First-principles data

PBE run on hexagonal ordered Ta0.5Nb0.5N in P-6m2, no. 187 finished: formation enthalpy = -1.36 eV/atom
PBE run on orthorhombic TaSi3Ge4 in Amm2, no. 38 finished: ρ = 4.970 g/cm³, average nearest-neighbor distance = 2.452 Å, a-axis lattice constant = 3.936 Å, b = 8.173 Å, lattice constant c = 11.54 Å, ⟨d_NN⟩ (Ta site, 4-fold coordination) = 2.539 Å
HSE06@PBE run on trigonal ordered In0.125Ga0.875Se in P3m1, no. 156, (0001) biaxial strain, ε = -1.5% finished: calculated E_g (direct) = 1.684 eV
WC run on cubic ordered Sn0.5Ge0.5 in F-43m, no. 216 finished: Hill-averaged shear modulus G_H = 30.34 GPa, modulus of elasticity (Hill average) = 76.22 GPa, ΔE (vs. P3m1 phase) = -53.08 meV/atom, isotropic Poisson ratio (VRH) = 0.256, H_V (empirical estimate) = 4.582 GPa, longitudinal acoustic velocity (polycrystalline average) = 4.125 km/s
LDA run on hexagonal lead zinc bismuth chloride (PbZnBiCl) in P-6m2, no. 187, (0001)-plane biaxial strain: +2%, cell clamped out of plane finished: DOS near E_F (about ±0.2 eV) = 0.276 states/eV per atom
PET-OMat-S (machine-learned potential) run on AlGa3N2P2 in P3m1, +2.4% biaxial strain in the (0001) plane finished: elastic strain energy = 11.09 meV/atom, half-trace of the in-plane stress tensor (compression negative) = 4.475 GPa
PBE+D3(BJ) run on orthorhombic SrPbAsBr in Pmm2, no. 25, in the SrPbAsI lattice finished: average nearest-neighbor distance = 2.877 Å, ⟨d_NN⟩ (Br site, 2-fold coordination) = 2.960 Å
Stillinger-Weber (force field) run on Cd2SeS in P-4m2 finished: average volume per atom = 26.2 Å3/atom
SevenNet-0+D3(BJ) (machine-learned potential) run on monoclinic hafnium trisulfide in P2_1/m, no. 11 finished: average volume per atom = 19.5 Å3/atom
vdW-DF-C09 run on C54 TiSi2 in Fddd, +1% uniaxial strain along [001] finished: calculated E_gap = 0.00 eV [observed: unstrained TiSi2 (Fddd): band gap 0 eV (a metal, no gap)]
MACE-MPA-0 (machine-learned potential) run on YScIn2N4 in R-3m, -4.5% uniaxial strain along [11-20] finished: average volume per atom = 12.8 Å3/atom
r²SCAN run on YRe2SiC in Cmcm, +0.5% uniaxial strain along [001] finished: average volume per atom = 15.6 Å3/atom
PBEsol run on wurtzite zinc oxide, +2% uniaxial strain parallel to [11-20] finished: calculated E_g (direct) = 0.615 eV [observed: unstrained ZnO (hexagonal, P63mc): band gap 3.3 eV]
optB86b-vdW run on CsW2O6 in Fd-3m (remark: doubtful: it includes the strain energy of another functional's geometry) finished: formation enthalpy = -2.36 eV/atom
PET-OMat-S (machine-learned potential) run on TaHfWC3 in I4mm finished: Hill-averaged shear modulus G_H = 174.5 GPa, modulus of elasticity (Hill average) = 436.2 GPa, c11 = 523.2 GPa, c12 = 222.7 GPa, c13 = 127.2 GPa, c33 = 617.0 GPa
r²SCAN run on cubic Li2PdAl intermetallic in F-43m, no. 216, in the Li2AgAl lattice finished: calculated E_gap = 0.00 eV
PBEsol run on cubic copper silver bromide (Cu3AgBr4) in P-43m, no. 215 finished: calculated E_gap = 0.38 eV
PBE+U run on tetragonal gadolinium iridium indium silicide (GdIr4In2Si4) in I-42m, no. 121 finished: net spin moment = 0.00 μ_B/atom
revPBE+D3(BJ) run on CsCl-type LiAg finished: isotropic Poisson ratio (VRH) = 0.331
r²SCAN run on Ba3ScMnO6 in C2/c finished: net spin moment = 0.36 μ_B/atom
r²SCAN run on orthorhombic Ta2Nb4AsP5 in Imm2, no. 44 finished: formation enthalpy = -1.01 eV/atom
PBE run on tetragonal potassium lanthanum titanium oxide (KLaTi2O6) in P4/mmm, no. 123, (100) biaxial strain, ε = -3% finished: electron effective mass = 0.55 m₀
PET-MAD-S 1.6+D3(BJ) (machine-learned potential) run on hexagonal cesium mercury antimonide (CsHgSb) in P6_3/mmc, no. 194 finished: incompressibility = 23 GPa
HSE06@PBE run on monoclinic Li2AsPS6 in Cm, no. 8, (100) biaxial strain, ε = +1% finished: calculated E_gap = 2.54 eV
LDA run on monoclinic Li2N2S3O3 in C2, no. 5 finished: average volume per atom = 12.6 Å3/atom
CHGNet 0.3.0 (machine-learned potential) run on cubic BYNO in Fm-3m, no. 225 finished: average volume per atom = 15.7 Å3/atom [observed: volume 14.99 Å³/atom (diffraction)]
PET-MAD-S 1.6 (machine-learned potential) run on ordered Ta0.75Nb0.25S2, two-dimensional structure, +1% in-plane biaxial strain (remark: without LO-TO splitting) finished: highest-frequency Γ mode without LO–TO splitting = 361 cm⁻¹
PBEsol+D3(BJ) run on orthorhombic lead indium oxide (Pb2In2O5) in Ima2, no. 46 finished: electron effective mass = 0.34 m₀
HSE06@PBE run on cubic barium aluminum tantalate in Fm-3m, no. 225, initial space group R-3 finished: calculated E_g (direct) = 5.479 eV
LDA run on cubic sodium bromide in Pm-3m, no. 221, in the NaCl lattice finished: directionally averaged hole effective mass (harmonic mean) = 0.693 m₀
PBEsol run on GaYN2 in P-6m2 finished: c44 = 92.27 GPa
PET-MAD-S 1.6 (machine-learned potential) run on tetragonal InGa2PBi2 in I-4m2, no. 119 finished: lowest optical phonon frequency at Γ (imaginary shown as negative) = 30.89 cm⁻¹